Experimentally, La2WO6 (Pmn21) has a volume of 15.04 Å³/atom (298 K, diffraction). Calculations on La2WO6 [Fddd] with r2SCAN yield a cell volume per atom of 14 A^3/atom.
Calculations on Ba2La2Bi2Sb [R-3m] with r2SCAN+rVV10 yield a volumetric mass density of 5.92 g/cm^3, a ΔE vs. competing phases of 134 meV atom⁻¹ and a cohesive energy Ec of 4.12 eV/atom.
With r2SCAN, we obtain for AgCuAl2S4 [I-4] a cell volume per atom of 20 A^3/atom.
With r2SCAN, we obtain for the He_i defect in Ti6Rh3Pd4GeAs6 [R3] an Eb of one added He atom of -0.70 eV, a volume change on inserting one He atom of 3.5 Å^3 and a change in total magnetic moment of the cell on adding one He atom of 0.00 μB.
Calculations on the (101) surface of Sr2CaF6 [Immm] with r2SCAN+rVV10 yield an ionisation energy of 8.2 eV.
With r2SCAN+rVV10, we obtain for CaSiS3 [C2/c] a formation enthalpy of -1.4 eV/atom.
With r2SCAN, we obtain for CsCl-type LiHg [Pm-3m] a net spin moment of 0.0 μB per atom.
Calculations on a Ga23Si2As12P11(11-22) slab [P3m1] with r2SCAN yield a surface energy γ of 0.9 J m⁻².
With r2SCAN, we obtain for InRe3N6 [I41/amd] a cell volume per atom of 23 A^3/atom.
Calculations on a TbNiRhAs2(100) slab [P4/nmm] (no spin) with r2SCAN yield a surface energy γ of 1.1 J m⁻².
With r2SCAN+rVV10, we obtain for K7NaSr8PbSn7HCl38F [P1] a formation enthalpy of -2.1 eV/atom.
With r2SCAN, we obtain for a Mg5Ag4Ga2(310) slab [Pbam] a surface energy γ of 0.9 J m⁻².
Experiment gives Ca(OH)2 (P-3m1) a shear modulus of 21.2 GPa (single crystal, Brillouin scattering) and a Young's modulus of 51.4 GPa (single crystal, Brillouin scattering). With r2SCAN+rVV10, we obtain for portlandite calcium hydroxide a shear modulus of 25 GPa and a Young's modulus E of 63 GPa.
With r2SCAN, we obtain for ThP2O7 [Pa-3] a cell volume per atom of 18 A^3/atom.
Calculations on LuAcS3 [Pnma] with HSE06 yield a computed Eg (direct) of 3.51 eV and a computed Eg^SOC of 3.45 eV.
Calculations on LaRu2ZnP [P4/nmm] with r2SCAN yield a shear modulus of 60 GPa and a Young's modulus E of 158 GPa.